optB88-vdW run on Hf2CN in R-3m finished: N(E) within ~0.2 eV of E_F = 0.231 states/eV per atom, ⟨v_F⟩ = 8.868 10⁵ m/s
r2SCAN meta-GGA run on W3Mo in Pm-3m finished: N(E) within ~0.2 eV of E_F = 1.213 states/eV per atom, ⟨v_F⟩ = 4.230 10⁵ m/s
HSE06@PBE run on zinc-blende CdTe, +0.5% biaxial strain in the (001) plane finished: theoretical energy gap = 1.4 eV; vs lab value: unstrained CdTe (zinc blende, F-43m): band gap 1.5 eV
GLLB-SC run on antifluorite Li2Se in Fm-3m, +1% biaxial strain in the (001) plane finished: harmonic mean of the directional hole effective masses = 0.675 m0
GGA-PBEsol run on Li3Ga2 in R-3m finished: phonon resistivity ρ_ph perpendicular to c at T = 300 K = 10.51 micro-ohm cm, phonon contribution to the c-axis resistivity at 300 K = 14.65 micro-ohm cm, λ = 0.343, electronic mean free path ℓ at 300 K = 13.37 nm
PBEsol on HSE06 bands + SOC run on 2H-SiC in P63mc, -0.8% biaxial strain in the (11-20) plane finished: direction-averaged μ_e at 300 K = 1583 cm²/(V s), average electron mobility in the strained plane at 300 K = 1707 cm²/(V s), μ_e at 300 K (⊥ strained plane) = 1334 cm²/(V s), orientation-averaged mobility of holes at 300 K = 232.2 cm²/(V s), hole mobility at 300 K averaged over directions in the strained plane = 282.7 cm²/(V s), hole mobility μ_h normal to the plane of strain at 300 K = 131.1 cm²/(V s); vs lab value: unstrained SiC (4H, P63mc): electron mobility 1000 cm²/(V s); unstrained SiC (phase not stated): hole mobility 40 cm²/(V s) (single crystal, 300 K)
GGA-PBE run on CuAu-ordered GaAlN2, +2.4% biaxial strain in the (001) plane, other dimensions held finished: harmonic mean of the directional hole effective masses = 0.475 m0
PBE0 run on ZrSiC2 in P3m1 finished: theoretical E_g (direct) = 2.174 eV
GGA-PBEsol run on MgGeN2 in R-3m, +1.5% biaxial strain in the (0001) plane finished: lattice parameter a = 3.010 Å, lattice parameter c = 14.87 Å, ρ = 5.335 g/cm3, mean NN distance = 2.098 Å, shortest Ge–neighbor distance in the first coordination shell = 2.059 Å, d_max from Ge to its first coordination shell = 2.059 Å; vs lab value: unstrained MgGeN2 (Pna21): density 4.41 g/cm³ (X-ray density, X-ray powder diffraction)
GGA-PBEsol run on Na2Te in Fm-3m, +1.6% uniaxial strain along [110] finished: Voigt–Reuss–Hill shear modulus = 11.56 GPa, Hill Young's modulus E_H = 29.06 GPa, strain energy = 0.646 meV per atom, axial stress under uniaxial loading (tensile positive) = 0.482 GPa, Hill-averaged Poisson ratio = 0.257
GGA-PBE run on hexagonal VB2, at 10 GPa finished: N(E) within ~0.2 eV of E_F = 0.389 states/eV per atom, ⟨v_F⟩ = 5.056 10⁵ m/s
GGA-PBEsol run on B1 LuS, +0.75% biaxial strain in the (001) plane finished: electrical resistivity at 300 K = 22 micro-ohm cm
GGA-PBEsol run on IrO2 in P42/mnm finished: ρ = 11.81 g/cm3, mean NN distance = 1.953 Å, lattice parameter a = 4.472 Å, lattice parameter c = 3.154 Å, mean bond length between the Ir site and its 6 nearest neighbours = 1.976 Å; vs lab value: density 11.66 g/cm³ (tetragonal), a = 4.49, c = 3.14 Å (rutile)
GGA-PBE run on CsRb3Br4 in Pm-3m finished: formation energy = -1.8 eV atom⁻¹
GGA-PBEsol run on B11 TiCu, at 6 GPa finished: ΔV/V_0 = -3.697 %
GGA-PBEsol run on CuPt-type InAlP2 finished: K_0 = 76 GPa
GGA-PBEsol run on AlB2N2P in P3m1, -1.5% biaxial strain in the (0001) plane (remark: without LO-TO splitting) finished: maximum zone-center phonon frequency (no LO-TO splitting) = 1041 1/cm
r2SCAN meta-GGA run on Pt2Si in I4/mmm, at 3 GPa (remark: without LO-TO splitting) finished: maximum zone-center phonon frequency (no LO-TO splitting) = 343 1/cm
PET-OMAD-S (machine-learned potential) run on defect chalcopyrite CdGa2Te4 finished: V/N = 31 A^3/atom; vs lab value: volume 31.32 Å³/atom (diffraction)
GGA-PBEsol run on AlWCAs in P3m1 finished: theoretical energy gap = 0.0 eV
GGA-PBEsol run on Li3Au in Fm-3m finished: V/N = 15 A^3/atom; vs lab value: volume 15.64 Å³/atom (diffraction)
HSE06@PBE run on ZnTeO4 in P2/c finished: theoretical energy gap = 2.7 eV
GGA-PBEsol run on Ga2AlN3 in I-4m2 finished: K_0 = 193 GPa
GFN1-xTB (tight binding) run on BN in Fmm2, +0.5% biaxial strain in the (010) plane finished: strain energy = 1.531 meV per atom, mean in-plane stress σ_∥ (positive = tensile) = 5.225 GPa